When Na3NbO4 (C2/m) is measured, the volume is 12.16 Å³/atom (20 K, diffraction).
Task: estimate the r²SCAN+rVV10 result for Na₃NbO₄ (C2).
Answer: volume per atom 12.1 Å³/atom